Computed values

Li2Pb2CuB4O10 (space group C2/c) was studied in r²SCAN, where its b-axis hole mass mh,b equals 27 m0 and its effective mass of holes in a direction inclined at 17° to [101] equals 36 m0.

C12H12Ag2CoN8 (space group P-421c) was studied in r2SCAN+rVV10, where its B/G equals 2.13, its speed of longitudinal sound waves equals 3.92 km/s, its shear sound velocity equals 2.11 km/s, its average elastic wave velocity vm equals 2.35 km/s, its θ_Debye equals 317 K and its κ_min equals 0.93 W/(m·K).

Within r2SCAN+U, Ra2VF6 (space group P21/c) is found to have a μ_0M_s of 0.21 T.

SrYNpO6 (space group P-31c) was studied in r2SCAN shifted to the HSE06 gap, where its energy at which direct absorption first reaches 1 per micrometre equals 3.32 eV, its theoretical onset energy in excess of the band gap Eg equals 0.10 eV, its energy at which direct absorption first reaches 10 per micrometre equals 4.25 eV, its α_direct at λ = 589 nm equals 0.00 per μm and its theoretical maximum power conversion efficiency of a 0.5 μm thick solar cell from direct absorption equals 1.9 %.

Within r2SCAN+rVV10, CsAgPb2Cl7 (space group I-4m2) is found to have a PDOS(EF) of silver 4d orbitals per eV per atom of Ag of 0.41, a PDOS(EF) of lead 6s orbitals per eV per atom of Pb of 0.32, a PDOS(EF) of lead 6p orbitals per eV per atom of Pb of 0.044 and a PDOS(EF) of chlorine 3p orbitals per eV per atom of Cl of 0.30.

Within r²SCAN, CoRu3 (space group P-6m2) is found to have a nearest-neighbour bond length d(Co–Ru) of 2.57 Å and a distance between nearest ruthenium atoms of 2.62 Å.

Within r²SCAN, Ba4GaO (space group Pmn21) is found to have a gallium electric field gradient (Vzz) of -4.90 ×10²¹ V/m², an electric field gradient asymmetry η at the gallium nucleus of 0.44, an absolute value of the nuclear quadrupole coupling constant of gallium of 20.2 MHz, a highest NQR transition frequency for Ga of 10.4 MHz, an oxygen electric field gradient (Vzz) of 2.03 ×10²¹ V/m² and an electric field gradient asymmetry η at the oxygen nucleus of 0.74.

Within r²SCAN, Zr5RuSb2 (space group I4/mcm) is found to have an absolute value of the nuclear quadrupole coupling constant of antimony of 194 MHz and a highest NQR transition frequency for Sb of 52.8 MHz.

Li2NpSn3Se6 (space group C2/m) was studied in r2SCAN+rVV10 shifted to the HSE06 gap, where its theoretical onset energy in excess of the band gap Eg equals 0.19 eV, its energy at which direct absorption first reaches 10 per micrometre equals 1.52 eV, its α_direct at λ = 589 nm equals 11 per μm and its theoretical maximum power conversion efficiency of a 0.5 μm thick solar cell from direct absorption equals 26.6 %.

Within r2SCAN+rVV10, SrSn4Se5 (space group Immm) is found to have a rate of change of the band gap with pressure of -64.3 meV/GPa, a theoretical ∂Eg/∂(ln V) of 3.42 eV, a theoretical slope of the minimum direct gap vs. ln(V/V0) of 2.68 eV and a B of 53.1 GPa.

Within r²SCAN, Nb4RhPt3 (space group P4/mmm) is found to have a real dielectric function ε1(633 nm) of -7.5 and an imaginary relative permittivity (2nk) at 633 nm of 35.

When GeSe2 (P21/c) is measured, the band gap is 2.5 eV (crystalline) and the band gap is 2.74 eV (at an unstated temperature). germanium diselenide (space group Fdd2) was studied in HSE06, where its theoretical minimum direct band gap equals 2.53 eV and its theoretical band-gap energy (incl. SOC) equals 2.47 eV.